First-principles data

CSi7 (space group Pmm2) (at 2 GPa) was studied in HSE06, where its calculated electronic band gap equals 0.0 eV.
orthorhombic CdSnO3 was studied in PBE0@PBE, where its calculated electronic band gap equals 3.2 eV. When it is measured, the band gap is 3.0 eV (powder).
Within PBE, ZnSiO3 (space group Ibam) is found to have a calculated electronic band gap of 3.6 eV.
CsCl-type RbCl (+1.2% uniaxial strain parallel to [110]) was studied in HSE06@PBE, where its calculated electronic band gap equals 6.4 eV. As measured, unstrained RbCl (NaCl structure, Fm-3m) has a band gap of 8.5 eV.
LiOH (space group P4/nmm) (-0.75% uniaxial strain parallel to [100]) was studied in GLLB-SC, where its calculated electronic band gap equals 8.3 eV.
Within HSE06@PBE, Sn2BiSb3Te8 (space group Cm) (remark: doubtful: the step to a band edge, which was taken from another method's bands, may not hold here) is found to have a calculated electronic band gap of 0.3 eV.
Within PBEsol, Zr2WMoN4 (space group Cm) (under biaxial strain of +1% in the (001) plane) is found to have a calculated electronic band gap of 0.0 eV.
Within PBE, Ti3NbSi2Ge2 (space group Pmmm) is found to have a calculated electronic band gap of 0.0 eV.